{"formula": "TiNbAl4", "sg": "F-43m", "xc": "DFT-HSE06", "mean atomic volume [Å³/atom]": 15.7}
{"formula": "indium phosphide", "case": "-2% biaxial strain in the (110) plane", "measured": "unstrained InP (F-43m): volume 25.41 Å³/atom (diffraction)", "xc": "DFT-r2SCAN", "mean atomic volume [Å³/atom]": 25.1}
{"formula": "C16 Zr2Ni", "sg": "I4/mcm", "measured": "volume 18.32 Å³/atom (diffraction)", "xc": "vdW-DF3-opt2", "mean atomic volume [Å³/atom]": 17.9}
{"formula": "Cd6SSe2Te3", "sg": "P3m1, No. 156", "xc": "DFT-r2SCAN", "mean atomic volume [Å³/atom]": 31.4}
{"formula": "MnMo3S8", "sg": "R-3m, No. 166", "xc": "r²SCAN+rVV10", "mean atomic volume [Å³/atom]": 18.4}
{"formula": "TaMoN", "sg": "P4/nmm, No. 129", "measured": "volume 12.34 Å³/atom (diffraction)", "xc": "DFT-r2SCAN", "mean atomic volume [Å³/atom]": 12.3}
{"formula": "CdI2-type hafnium disulfide", "xc": "rVV10", "mean atomic volume [Å³/atom]": 22.7}
{"formula": "NaICl2", "sg": "C2/c, No. 15", "case": "+2% biaxial strain in the (001) plane", "xc": "DFT-HSE06", "mean atomic volume [Å³/atom]": 32.9}